DFT results

titanium monosulphide (#194), uniaxial strain ε = -3.6% along [1-100] / r2SCAN+rVV10 / average volume per atom 14.5 Å^3/atom [experiment: unstrained TiS (P63/mmc): volume = 15.18 Å³/atom (diffraction)]
AgAlZr2 (#139) / PET-MAD-S 1.6 (machine-learned potential) (remark: without LO-TO splitting) / ω_max(Γ) 303 cm⁻¹
Pt7Sb (#225) / r2SCAN (remark: without LO-TO splitting) / ω_max(Γ) 182 cm⁻¹
Au3KNa2PSb (#160), (0001)-plane biaxial strain: -1.6% / r2SCAN / average volume per atom 24.5 Å^3/atom
Br2Cs2I4MnSr (#139) / r2SCAN / directional harmonic mean hole mass ⟨1/m_h*⟩⁻¹ 0.807 mₑ / largest normal-mode wavenumber at the simulation cell's Brillouin-zone center 183.9 cm⁻¹ / max. atomic spin moment m_s 4.574 μB
GaMgPt2 (#139) / r2SCAN / in-plane ρλ product 20.04 10⁻¹⁶ Ω m² / product of resistivity and electron mean free path along the c direction 6.734 10⁻¹⁶ Ω m²
Mo3NiTa2 (#166) / PBEsol / min. optical phonon freq. at Γ (imag. as negative) 88.87 cm⁻¹ / phonon contribution to the basal-plane electrical resistivity at 300 K 67.27 micro-ohm cm / phonon-induced electrical resistivity in the c direction at 300 K 80.90 micro-ohm cm / electron-phonon coupling constant λ 0.956 / electronic mean free path ℓ at 300 K 1.508 nm
CCuNTe (#160) / PET-OMat-S+D3(BJ) (machine-learned potential) / formation energy from the elements 0.39 eV/atom
Ru5Si4Ti (#123) / WC (remark: doubtful: it includes the strain energy of another functional's geometry) / formation energy from the elements -0.69 eV/atom
Ba2CCl2N2 (#12), at the lattice parameters of Sr2CN2Cl2 / HSE06+BSE / binding energy of the lowest Q = 0 exciton 1.115 eV / E_X (lowest bright state) 4.801 eV / RI at 589 nm (incl. excitons) 1.983
Mg3Er (Fm-3m) / SevenNet-0 (machine-learned potential) / average volume per atom 24.2 Å^3/atom
Al3AsInP3 (#25) / SevenNet-l3i5 (machine-learned potential) / average volume per atom 22.8 Å^3/atom
C4GeMoW2 (#156), (11-20)-plane biaxial strain: +1% / PBEsol (remark: without LO-TO splitting) / ω_max(Γ) 719 cm⁻¹
Cu3Au-type Cu3Pd, 1.5 GPa / PET-MAD-S 1.6 (machine-learned potential) / average volume per atom 12.2 Å^3/atom [experiment: Cu3Pd (Pm-3m) at ambient pressure: volume = 12.56 Å³/atom (diffraction)]
AgInSn2 (#123), [100], [001] shear strain component = +6.75% / r2SCAN / density of states within about 0.2 eV of the Fermi energy 0.386 states/eV per atom / Fermi velocity averaged over the Fermi surface 9.624 10⁵ m/s / shear stress τ 0.506 GPa
CaAuP (P63/mmc) / BEEF-vdW / average volume per atom 21.7 Å^3/atom [experiment: volume = 20.47 Å³/atom (diffraction)]